Calculations on orthorhombic Si6TaV2 (space group C222, No. 21) with r²SCAN+rVV10 yield a calculated energy band gap of 0.00 eV.

With TASK, we obtain for CuInSbS4 (space group Imma) a calculated energy band gap of 0.00 eV.

With HISS, we obtain for L21 Co2GeMn (+1% isotropic strain within the (111) plane) a calculated energy band gap of 0.00 eV. Measurements on unstrained Co2GeMn (L21 Heusler, Fm-3m) find a band gap of 0 eV (metallic, no gap).

Calculations on triclinic C10H8Br2Cl2N2Pt (space group P-1, No. 2) (external pressure of 1 GPa) with r²SCANh yield a calculated energy band gap of 2.94 eV.

With HSE06, we obtain for HfZrSi2O8 (space group Pm) (on the lattice of HfZrTi2O8) a calculated energy band gap of 5.14 eV.

With HSE06, we obtain for monoclinic Mg6Pb2SSe7 (space group Cm, No. 8) a calculated energy band gap of 1.59 eV.

With HSE06, we obtain for V6O (space group P-31m) a calculated energy band gap of 0.00 eV.

With GGA-PBEsol, we obtain for tetragonal F5FeRb2 (space group P4/mmm, No. 123) (under uniaxial strain of +3% in the [001] direction, other dimensions fixed) (remark: doubtful: two programs disagree under PBEsol) a calculated energy band gap of 1.20 eV.

Calculations on monoclinic Mg2Nb2O7 (space group C2/m, No. 12) with LDA yield a calculated energy band gap of 3.45 eV.

With GGA-PBEsol, we obtain for hexagonal AsFeHf (space group P-62m, No. 189) (lattice fixed to that of NbFeAs) a calculated energy band gap of 0.00 eV.

With r²SCAN, we obtain for monoclinic Al6Nb (space group C2/m, No. 12) (uniaxially strained by +0.8% along [001]) a calculated energy band gap of 0.00 eV.

With HSE06, we obtain for MgSc2TiO (space group P4/mmm) a calculated energy band gap of 0.00 eV.